Calculated properties

When an isolated sheet of molybdenum disulfide is calculated with HSE03, the calculated minimum vertical band gap is 2.139 eV.
We ran PBEsol on yttrium indium oxide in #155 (lattice fixed to that of YScO<sub>3</sub>) (remark: without LO-TO splitting) and found that its highest optical phonon frequency at Γ is 622 cm^-1. Experiment gives unstrained YInO3 (P63cm) a highest zone-centre phonon of 611 cm⁻¹ (powder, 295 K, Raman).
When Zn6SSe5 in P3m1 is calculated with PBE, the ρ is 4.935 g cm⁻³, the mean nearest-neighbour (NN) spacing is 2.448 Å, the lattice constant a is 4.013 Å, the length of lattice vector c is 19.77 Å and the mean bond length between the Zn site and its 4 nearest neighbours is 2.462 Å.
When GaN<sub>6</sub>Sc<sub>3</sub>Y<sub>2</sub> in #8 is calculated with rev-vdW-DF2 (remark: doubtful: it includes the strain energy of another functional's geometry), the heat of formation is -1.7 eV/atom.
When As<sub>4</sub>GeMgSi<sub>2</sub> in #82 is calculated with PBE, the ρ is 3.867 g cm⁻³, the mean nearest-neighbour (NN) spacing is 2.462 Å, the lattice constant a is 6.133 Å, the length of lattice vector c is 10.34 Å and the mean bond length between the As site and its 2 nearest neighbours is 2.395 Å.
We ran PBE on AsCa<sub>2</sub>Li<sub>2</sub>Sb in #25 and found that its lattice constant a is 4.192 Å, its b-axis lattice constant is 4.442 Å, its length of lattice vector c is 7.692 Å, its ρ is 3.371 g cm⁻³, its mean nearest-neighbour (NN) spacing is 2.749 Å and its min. Ca–1NN distance is 3.185 Å.
When O<sub>6</sub>PtSr<sub>4</sub> in #167 (+1% [1-100] uniaxial strain) is calculated with PBEsol (remark: doubtful), the hole effective mass (harmonic mean over directions) is 1.451 m_0.
When Mg2ZnO3 in P-3m1 (+1% biaxial strain in the (0001) plane) is calculated with PET-OMat-S (machine-learned potential), the E<sub>strain</sub> is 2.099 meV/atom and the avg. in-plane stress (+ = tension) is 3.362 GPa.
When Fe3AuNi8 in Pmmm is calculated with SevenNet-l3i5 (machine-learned potential), the cell volume per atom is 12 Å³ per atom.
We ran WC on La2RuVO6 in P4/mmm (at 7.5 GPa) (remark: doubtful) and found that its density of states N(E) averaged over approximately E<sub>F</sub> ± 0.2 eV is 0.503 states/eV per atom and its highest spin moment of any atom is 1.161 μB.
When Cd<sub>3</sub>Se<sub>2</sub>Te in #44 is calculated with PBEsol, the calculated band-gap energy is 0.4 eV.
We ran TASK on SiSnO4 in Cmmm and found that its calculated minimum vertical band gap is 3.541 eV.
When Co<sub>2</sub>CuTa in #123 (lattice fixed to that of TiTaCo<sub>2</sub>) is calculated with PBE, the total magnetic moment per atom is 0.1 μB/atom.
When hafnium silicate in #5 is calculated with HSE06, the calculated band-gap energy is 6.3 eV. In the lab, HfSiO4 (amorphous) shows a band gap of 6.0 eV.
We ran WC on HfN<sub>5</sub>Zr<sub>4</sub> in #166 (+3% [0001] uniaxial strain) and found that its density of states N(E) averaged over approximately E<sub>F</sub> ± 0.2 eV is 0.339 states/eV per atom.
When S<sub>3</sub>Se<sub>5</sub>W<sub>4</sub> in #156 is calculated with r²SCAN+D3(BJ), the hole effective mass (harmonic mean over directions) is 0.794 m_0.
We ran PBEsol on Li18Pb5Si3 in P3m1 and found that its density of states N(E) averaged over approximately E<sub>F</sub> ± 0.4 eV is 0.231 states/eV per atom.
We ran PBE on NbZrSi2O8 in I-4m2 (+3.6% uniaxial strain along [001]) and found that its density of states N(E) averaged over approximately E<sub>F</sub> ± 0.4 eV is 0.285 states/eV per atom.
When Fe<sub>2</sub>MnNi<sub>3</sub> in #10 (-2.25% biaxial (001) strain at constant perpendicular cell length) is calculated with PBEsol (remark: doubtful), the E<sub>strain</sub> is 16.74 meV/atom.
We ran PBEsol on AgNiSn<sub>2</sub> in #164 (remark: doubtful: it includes the strain energy of another functional's geometry) and found that its heat of formation is -0.1 eV/atom.
We ran rev-vdW-DF2 on CdWMoO₆ in P-42₁m and found that its heat of formation is -1.9 eV/atom.
We ran PBEsol on AgAlTe2 in P-3m1 (+3% biaxial strain in the (0001) plane) and found that its average Fermi velocity is 3.799 10⁵ m/s, its E<sub>strain</sub> is 9.052 meV/atom and its avg. in-plane stress (+ = tension) is 2.010 GPa.
When AlGaN<sub>2</sub> in #6 is calculated with PBEsol, the hole effective mass (harmonic mean over directions) is 0.630 m_0.
We ran PET-OMAD-S (machine-learned potential) on Ta2ZrMoC2 in P3m1 and found that its G<sub>H</sub> is 77.58 GPa, its Young's modulus (Voigt–Reuss–Hill average) is 207.0 GPa, its second-order elastic constant C<sub>11</sub> is 382.3 GPa, its second-order elastic constant C<sub>12</sub> is 110.7 GPa, its second-order elastic constant C<sub>13</sub> is 127.7 GPa and its second-order elastic constant C<sub>33</sub> is 371.9 GPa.
We ran HSEsol on In<sub>3</sub>N<sub>6</sub>Sc<sub>2</sub>Y in #156 and found that its calculated band-gap energy is 2.2 eV.
When Hg<sub>2</sub>La in #191 (-2% biaxial strain parallel to (0001)) is calculated with PBE, the lattice constant a is 4.984 Å, the length of lattice vector c is 3.713 Å, the ρ is 11.23 g cm⁻³, the mean nearest-neighbour (NN) spacing is 3.060 Å, the min. La–1NN distance is 3.424 Å and the largest La–ligand distance in the first coordination shell is 3.713 Å. In the lab, unstrained Hg2La (C32, P6/mmm) shows a = 4.95, c = 3.63 Å.
We ran PET-OMat-S (machine-learned potential) on titanium aluminide in #187 (+3% biaxial strain parallel to (0001)) and found that its lowest Γ-point phonon frequency excluding acoustic modes (imaginary reported as negative) is 173.8 cm^-1.
We ran PBEsol on rock-salt magnesium sulfide (+1% biaxial strain parallel to (001)) and found that its cell volume per atom is 18 Å³ per atom. In experiments on unstrained MgS (Fm-3m), the volume is 17.61 Å³/atom (diffraction).
We ran PBEsol on Ge3Si3N8 in Pm (-3% biaxial strain in the (001) plane, other dimensions held) (remark: doubtful) and found that its effective mass of electrons is 0.46 m_0.
We ran MS2 on CuPt-ordered InGaP2 in R3m and found that its cell volume per atom is 23 Å³ per atom.
When Mn<sub>3</sub>O<sub>8</sub>Ru in #6 (+1.6% [100] uniaxial strain, lateral dimensions fixed) is calculated with MACE-MPA-0 (machine-learned potential) (remark: not the ground state), the E<sub>strain</sub> is 0.843 meV/atom and the uniaxial stress (tension positive) is 1.465 GPa.
When MoSe<sub>8</sub>Sn<sub>2</sub>V in #10 (at 2 GPa) is calculated with rev-vdW-DF2, the cell volume per atom is 22 Å³ per atom.